First-principles data

Calculations on monoclinic MgSnO3 (P21/m, #11) (-1.6% uniaxial strain along [010]) with DFT (r2SCAN) yield a strain energy of 2.391 meV per atom and a longitudinal stress in uniaxial tension (+) or compression (−) of -3.698 GPa.

Calculations on hexagonal TiAlC2 (P-6m2, #187) with DFT (PBEsol) yield a bulk modulus B of 182 GPa.

With MACE-MPA-0 (machine-learned potential), we obtain for tetragonal RuPt (P4/mmm, #123) a highest zone-center phonon frequency of the computed cell of 190.9 cm⁻¹.

With DFT (PBEsol), we obtain for cubic TaNi2Sn (Fm-3m, #225) a mean density of states in a window of roughly ±0.2 eV centred on E_F of 0.474 states/eV per atom, a ⟨v_F⟩ of 4.636 10⁵ m/s, an arithmetic mean of the Voigt and Reuss shear moduli of 48.36 GPa, a Young's modulus (Voigt–Reuss–Hill average) of 134.3 GPa, a single-crystal elastic constant C11 of 227.0 GPa and a single-crystal elastic constant C12 of 188.2 GPa.

Calculations on CS2 (R-3c) (at 2 GPa) with B3PW91 yield a calculated energy gap of 3.69 eV.

With HSE12s, we obtain for cubic IrPdCuGa (F-43m, #216) a mean density of states in a window of roughly ±0.2 eV centred on E_F of 0.260 states/eV per atom and a ⟨v_F⟩ of 7.604 10⁵ m/s.

In the lab, unstrained PbSe (Fm-3m) shows a volume of 28.67 Å³/atom (298 K, diffraction). Calculations on rock-salt PbSe (Fm-3m, #225) (+1% biaxial strain in the (110) plane) with rVV10 yield a mean atomic volume of 30.8 Å^3/atom.

With DFT (PBEsol), we obtain for GaAl2AsP2 (Cm) a longitudinal sound velocity v_l (polycrystalline) of 6.444 km/s, a polycrystalline transverse sound velocity of 3.650 km/s and an elastic-constant Debye temperature T_D of 437.2 K.